Crystal	Symmetry	System	Method	Result	measured
Tl2ZnSiS4	I-4	-	r2SCAN+rVV10	rigidity modulus 8 GPa; Young modulus 23 GPa	-
tetragonal MgHg₂CdSe₄	I4̄2m	Ag interstitial (Agᵢ)	r2SCAN+rVV10	ΔV on adding one Ag atom 18.4 Å^3; M_tot(host cell + one Ag atom) − M_tot(host cell) 0.00 Bohr magnetons	-
Sr3MnGe2O9	P-3m1	-	HSE06 hybrid DFT	calculated min. direct gap 2.41 eV	-
tetragonal Mg₂CdTe₃	P4₂/mmc	-	HSE06 hybrid DFT	calculated VBM–CBM gap 2.41 eV	-
trigonal Hf₁₂GaC₉Bi₆	P3̄1m	-	r2SCAN meta-GGA	B0 76 GPa	-
trigonal KTh₂Ga₂Ge₂N₂	P3̄m1	-	r2SCAN+rVV10	calculated VBM–CBM gap 0.00 eV	-
NiTi(PO4)2	C2/m	element: O	r2SCAN+U	formation energy of a surface O vacancy 4.12 eV	-
hexagonal LaTiGe₃ (112̄0)	P6₃/mmc	-	r2SCAN meta-GGA	work function Φ 4.19 eV	-
monoclinic Ba₂Mg₄Mn₂Rh₃Pd₄	Cm	-	r2SCAN+rVV10	max. atomic moment 3.97 Bohr magnetons; saturation magnetization 0.00 T; abs(P(EF)) 0.00 %; ferromagnetic stabilization energy relative to the lowest competing magnetic order -33 meV per magnetic atom	-
ScAs	P63/mmc	(10-10) surface	r2SCAN meta-GGA	r2SCAN-calculated energy of nondissociative adsorption of NH₃ -1.04 eV	-
NaSnP	P3m1	-	HSE06 hybrid DFT	calculated VBM–CBM gap 1.15 eV	NaSnP (P63mc): optical gap = 0.95 eV (from a Tauc plot for an indirect gap, at an unstated temperature, by diffuse reflectance)
tetragonal MnCoSi₄	P4/mmm	-	r2SCAN meta-GGA	B0 183 GPa	-
La3Ir3O11	Pn-3	neutral O vacancy	r2SCAN meta-GGA	vacancy-induced change in total magnetic moment 0.77 Bohr magnetons	-
tetragonal MgAl₃SnN₅	I4̄	-	r2SCAN meta-GGA	magnetic moment per atom 0.00 μB per atom	-
hexagonal NbRh₃	P6₃/mmc	-	r2SCAN meta-GGA	ρ_calc 11.54 g/cc; E_hull (compound itself excluded from the hull) -104 meV per atom; cohesive energy 6.27 eV per atom; total density of states (TDOS) at EF 0.46 per eV per atom	-
monoclinic Ni₄TaW₃O₁₆	P2	neutral O vacancy (V_O), O-rich conditions	r2SCAN meta-GGA	energy of formation 1.29 eV	-